First-principles data

Q: What does rev-vdW-DF2 give for a (1 1 0)-oriented tetragonal TaWMoSi6 surface (I4mm, no. 107) (d_slab = 4.5 Å) (remark: doubtful: it includes the strain energy of another functional's geometry)?
A: The surface energy is 2.4 J m⁻².

Q: What does r²SCAN give for a (1 0 0)-oriented monoclinic Ca2Pt2In surface (C2/c, no. 15) (d_slab = 14.5 Å)?
A: The nearest-neighbor distance averaged over all atoms is 2.770 angstrom, the film thickness t from the outermost nuclear positions is 12.88 angstrom and the shortest nearest-neighbor distance is 2.618 angstrom.

Task: estimate the mBEEF result for a (1 1 0)-oriented cubic VNi2Al surface (Fm-3m, no. 225) (d_slab = 10.1 Å).
Answer: electron work function 4.7 eV

Q: What does HSE give for the point defect Bi_Te (site 1 of 3) in monoclinic Ca6SeTe5 (C2/m, no. 12) (substituted fraction x = 1/20)?
A: The ΔE_sub is 2.9 eV.

Task: estimate the GGA-PBEsol result for trigonal PtNi3Cu2Al4 (P3m1, no. 156).
Answer: mean density of states in a window of roughly ±0.4 eV centred on EF 0.487 states/eV per atom

Q: What does GGA-PBEsol give for triclinic CaCO3 (P-1, no. 2)?
A: The mean atomic volume is 12 A^3/atom.
As measured, it has a volume of 11.35 Å³/atom (293 K, diffraction).

Q: What does r²SCAN give for a (10-10)-oriented hexagonal Ag5Al surface (P-62m, no. 189) (d_slab = 8.6 Å)?
A: The electron work function is 4.2 eV.

Task: estimate the GGA-PBEsol result for chalcopyrite AgAlSe2 (I-42d, no. 122).
Answer: calculated bandgap energy 1.1 eV
As measured, it has a band gap of 2.7 eV (powder, diffuse reflectance).

Q: What does MS-PBEl give for the point defect Cd_Mg (next to 4 Mg and 4 Zr) in cubic Mg2ZrRh (F-43m, no. 216) (substituted fraction x = 1/16) (remark: doubtful: it includes the strain energy of another functional's geometry)?
A: The ΔE_sub is -0.4 eV.

Q: What does GW (G0W0@r2SCAN) give for tetragonal Cs2SnCl4Br2 (I4/mmm, no. 139)?
A: The calculated HOMO-LUMO energy gap ΔEHL is 4.689 eV.

Q: What does r²SCAN give for the point defect Ti_Ta (site 2 of 2) in tetragonal ZrTa4C5 (I4/mmm, no. 139) (substituted fraction x = 1/20)?
A: The mean density of states in a window of roughly ±0.4 eV centred on EF is 0.286 states/eV per atom.

Q: What does r2SCAN+rVV10 give for the point defect Al_Si (next to 6 Fe, 1 Ir and 6 Si) in rhombohedral Fe3IrSi4 (R3, no. 146) (substituted fraction x = 1/16)?
A: The mean density of states in a window of roughly ±0.4 eV centred on EF is 0.438 states/eV per atom, the spin polarization near EF is -53.61 % and the net spin magnetisation per cell is 13.66 μB.